HfGeSi2O8 (Pmmm), +1.2% strain applied along the [100] axis by PBE => hole eff. mass (directional harmonic avg.) 1.719 mₑ, E(ε) − E(0) 1.614 meV atom⁻¹, uniaxial stress σ (positive in tension) 4.517 GPa
A15 Mo3Ga by PBE => E_f -0.17 eV per atom [expt.: formation enthalpy -66.4 kJ/mol (powder, high-temperature direct synthesis calorimetry)]
Al2GeSiO7 (Cm) by rigid-ion Morse (force field) => volume per atom 10.3 Å3/atom
LiCuHgI4 (P222) by MACE-MPA-0 (machine-learned potential) => lowest Γ-point phonon frequency excluding acoustic modes (imaginary reported as negative) 29.53 cm^-1
TiPtSe4 (P-3m1), under biaxial strain of +2% in the (0001) plane by LDA => calculated bandgap energy 0.00 eV
WTaCo6 (P-6m2) by r2SCAN => magnetic moment per atom 0.37 Bohr magnetons per atom
Co2Ag3Cu11 (P3m1) by PBEsol => magnetic moment per atom 0.19 Bohr magnetons per atom
HfTi2NbN4 (Pmm2), pressurized to 6 GPa by PBEsol => D(E) averaged from about 0.2 eV below to about 0.2 eV above E_F 0.373 states/eV per atom
TlScTe2 (P4/mmm) by PBEsol => calculated bandgap energy 0.00 eV
Ba2PTaO6 (P4/mmm) by SevenNet-0 (machine-learned potential) (remark: doubtful: it relaxed to a cell whose proportions differ from the given one's by over 8%) => lowest Γ-point phonon frequency excluding acoustic modes (imaginary reported as negative) -794.0 cm^-1
IrPtSi2 (Pmm2), using the IrNiSi2 cell parameters by PBE => mean nearest-neighbour distance 2.384 Å, average distance from the Pt site to its 12 nearest neighbors 2.676 Å
MoSeTe (R3m) by PBEsol (remark: doubtful: it includes the strain energy of another functional's geometry) => E_f -0.39 eV per atom
CuF2 (Pbca), +0.5% strain applied along the [100] axis by rVV10 => maximum local spin moment 0.641 μB, E(ε) − E(0) 0.062 meV atom⁻¹, uniaxial stress σ (positive in tension) 0.343 GPa [expt.: CuF2 (P21/c): ordered moment 0.75 μB (for Cu, at 1.9 K, by neutron diffraction, on a powder)]
TlVOF4 (P21/c) by PBE+U => E_f -2.65 eV per atom
Ru2Ni2CuAl5 (P2/m), +2.4% uniaxial strain along [001] by PBE => D(E) averaged from about 0.2 eV below to about 0.2 eV above E_F 0.342 states/eV per atom
AlInN2 (Cm), under biaxial strain of +1.5% in the (001) plane by r2SCAN => lowest Γ-point phonon frequency excluding acoustic modes (imaginary reported as negative) 99.28 cm^-1, ε_∞ (isotropic average) 5.623, mean long-wavelength refractive index 2.371